Q: What does GW (G0W0 from PBEsol) give for fluorite-type SiO2 (Fm-3m)?
A: The calculated direct band gap is 3.593 eV.
Measurements on SiO2 (P42/mnm) find an optical gap of 8.75 eV (single crystal, 290 K, optical absorption threshold).

Q: What does evGW0@r2SCAN give for CsAgCdS2 (I-4m2)?
A: The calculated direct band gap is 2.333 eV and the median optical transition energy is 7.280 eV.
As measured, CsAgCdS2 (alloy, I4/mmm) has a band gap of 2.42 eV (diffuse reflectance).

Task: estimate the DFT-HSE06 result for orthorhombic CoRh2Se2Te2 (Imma).
Answer: calculated E_gap 0.00 eV

Q: What does DFT-HSE06 give for cubic PbPdZr (F-43m) (using the TiPdPb cell parameters)?
A: The mean nearest-neighbour distance is 2.703 Å and the avg. NN distance at the Zr site (4 neighbors) is 2.703 Å.

Q: What does DFT-PBEsol give for orthorhombic Pt7Rh2 (Fmmm)?
A: The minimum optical phonon frequency ω_min at the Γ point (imaginary modes negative) is 104.7 cm⁻¹.

Task: estimate the PET-OMat-S (machine-learned potential) result for tetragonal AuHfPd (I4mm).
Answer: incompressibility 158 GPa

Q: What does MACE-MPA-0 (machine-learned potential) give for orthorhombic LaRhSi2 (Cmcm) (+2% strain applied along the [010] axis)?
A: The atomic volume is 19.6 Å^3/atom.

Q: What does DFT-PBEsol give for BaFeNiP2O8 (R3)?
A: The DOS near EF (about ±0.4 eV) is 0.454 states/eV per atom, the DOS spin polarization near EF is -100 % and the largest single-site spin moment (m_max) is 3.693 μ_B.

Task: estimate the PBE0 result for orthorhombic ordered Sc0.5Al0.5N (Pca2_1).
Answer: calculated direct band gap 3.771 eV

Q: What does DFT-r2SCAN give for rhombohedral Ag9Al5Si (R3)?
A: The atomic volume is 17.8 Å^3/atom.

Task: estimate the DFT-PBEsol result for orthorhombic CuGaO2 (Pna2_1) (under biaxial strain of -0.8% in the (010) plane).
Answer: atomic volume 11.6 Å^3/atom
In the lab, unstrained CuGaO2 (Pna21) shows a volume of 11.90 Å³/atom (293 K, diffraction).

Task: estimate the DFT-PBEsol result for Au3Ge (Imm2).
Answer: minimum optical phonon frequency ω_min at the Γ point (imaginary modes negative) 50.30 cm⁻¹

Q: What does DFT-PBEsol give for tetragonal AsSeU (I4/mmm)?
A: The transverse elastic wave velocity in the polycrystal is 2.269 km s⁻¹ and the Debye temperature from elastic constants is 273.1 K.

Q: What does DFT-HSE06 give for monoclinic ordered SnCd0.5Hg0.5S2 (P2/m)?
A: The calculated E_gap is 0.00 eV.

Task: estimate the DFT-PBEsol result for tetragonal As3Cd2CsMg2 (P4mm).
Answer: atomic volume 26.6 Å^3/atom

Task: estimate the DFT-r2SCAN result for monoclinic BiIn2LuTe4 (P2/m) (using the LaIn2BiTe4 cell parameters).
Answer: Voigt–Reuss–Hill shear modulus 17.03 GPa, E_VRH 41.24 GPa, Voigt-Reuss-Hill Poisson ratio ν_VRH 0.211, longitudinal sound velocity vl (polycrystalline) 2.674 km s⁻¹, transverse elastic wave velocity in the polycrystal 1.618 km s⁻¹ and Debye temperature from elastic constants 161.5 K

Q: What does DFT-r2SCAN give for Sr2ScInTe4 (P2/m)?
A: The formation energy is -1.42 eV atom⁻¹.

Task: estimate the rSCAN result for rhombohedral AsB3N2 (R32) (under biaxial strain of -2.25% in the (0001) plane).
Answer: calculated E_gap 1.16 eV

Q: What does DFT-r2SCAN give for a free-standing 2D crystal of GeSb2Te4 (remark: doubtful: the k-points may have missed a band edge, or a crossing of bands)?
A: The CBM depth below vacuum is 4.60 eV.

Q: What does MACE-MPA-0 (machine-learned potential) give for triclinic Co3FePd (P-1) (P-1 configuration, 75% heteroatomic pairs)?
A: The atomic volume is 12.2 Å^3/atom.

Q: What does DFT-r2SCAN give for orthorhombic Al2CoCu2 (Imm2)?
A: The density ρ is 6.469 g/cm³, the mean nearest-neighbour distance is 2.454 Å, the unit cell dimension a is 2.776 Å, the cell parameter along the b axis is 3.384 Å, the c lattice constant is 13.11 Å and the first-shell ⟨d⟩ at the Cu site is 2.660 Å.

Task: estimate the DFT-r2SCAN result for tetragonal CoCuY2 (P4/mmm) (remark: not the ground state).
Answer: calculated E_gap 0.00 eV

Task: estimate the DFT-PBEsol result for rhombohedral CdMnTe2 (R3m) (remark: not the ground state).
Answer: atomic volume 32.3 Å^3/atom

Q: What does DFT (LDA) give for monoclinic BCuSSe (Cc)?
A: The hole eff. mass (directional harmonic avg.) is 0.380 m₀.